With rev-vdW-DF2, we obtain for HfTe<sub>5</sub> (space group Cmcm, #63) a volume of 33 Å³/atom. Measurements on it find a volume of 32.95 Å³/atom (diffraction). With r2SCAN meta-GGA, we obtain for Ni<sub>3</sub>CuPt<sub>6</sub>Ru<sub>6</sub> (space group Fmm2, #42) a density of 15.42 g/cm³, a mean distance to the nearest neighbour of 2.620 Å, a lattice constant a of 8.690 Å, a lattice constant b of 10.67 Å, a lattice constant c of 9.368 Å and a mean distance from the Pt site to its 12 nearest neighbours of 2.685 Å.